Computed values

Sn2HfZrO6 [Fm-3m, no. 225] by PBEsol → density 7.200 g/cm³, mean distance to the nearest neighbour 2.221 Å, lattice constant a 8.225 Å, mean distance from the Zr site to its 6 nearest neighbours 2.066 Å
TiPtS2Se2 [P-3m1, no. 164], +3% biaxial strain in the (0001) plane by GFN1-xTB (tight binding) (remark: doubtful: it relaxed to a cell whose proportions differ from the given one's by over 8%) → density of states within about 0.2 eV of the Fermi level 0.825 states/eV per atom, energy relative to the unstrained cell 10.14 meV/atom, mean in-plane stress, positive in tension 3.006 GPa
Pt5NiSi3 [Amm2, no. 38], -3% biaxial strain in the (001) plane, other dimensions held by PBEsol → calculated band gap 0.0 eV
Ni4GeSi3 [R3] by PBEsol → density of states within about 0.2 eV of the Fermi level 0.334 states/eV per atom
WCr3O8 [Cmmm, no. 65], +1.6% biaxial strain in the (001) plane by PBEsol → volume 10 Å³ per atom
Ti2V4TaNbSi8 [Amm2, no. 38], -2.4% uniaxial strain along [100] by SevenNet-l3i5 (machine-learned potential) (remark: doubtful: it relaxed to a cell whose proportions differ from the given one's by over 8%) → volume 14 Å³ per atom
SmCa [P4/mmm, no. 123] by PET-OMat-S (machine-learned potential) → elastic constant C11 46.48 GPa, elastic constant C12 3.73 GPa, elastic constant C13 19.25 GPa, elastic constant C33 39.01 GPa, elastic constant C44 18.49 GPa
AgP2BiSe6, 2D slab, +1.5% biaxial strain in its plane by HSE06@PBE → calculated smallest direct gap 2.379 eV
WTe2, sheet, -0.8% uniaxial strain in its plane, at right angles to a shortest lattice vector by RPBE → electron affinity 3.3 eV
rutile-type ZrO2 by PBEsol → volume 13 Å³ per atom [experimental value: ZrO2 (P21/c): volume 11.72 Å³/atom (diffraction)]
Al2O3 [R3m], +1.2% uniaxial strain along [0001] by PET-MAD-S 1.6+D3(BJ) (machine-learned potential) → volume 9 Å³ per atom [experimental value: unstrained Al2O3 (R-3c): volume 8.50 Å³/atom (diffraction)]
SnSi4C5 [R3m, no. 160] by LDA → volume 11 Å³ per atom
HfTa3Nb2N6 [P3m1] by PBEsol → density of states within about 0.4 eV of the Fermi level 0.387 states/eV per atom
MnFePtNi [Pmmm, no. 47] by PBEsol → lattice constant a 3.639 Å, lattice constant b 3.662 Å, lattice constant c 3.679 Å, density 12.35 g/cm³, mean distance to the nearest neighbour 2.581 Å
Al4SbAs3 [P-43m, no. 215] by r2SCAN → hole mass (harmonic mean over directions) 0.238 m_e, shear modulus (Hill average) 41.21 GPa, Young's modulus (Hill average) 103.3 GPa, elastic constant C11 107.9 GPa, elastic constant C12 51.01 GPa
MnB2 [P6/mmm, no. 191] by r2SCAN (remark: not the ground state; doubtful) → lowest optical phonon at the zone centre (negative if imaginary) 338.8 cm⁻¹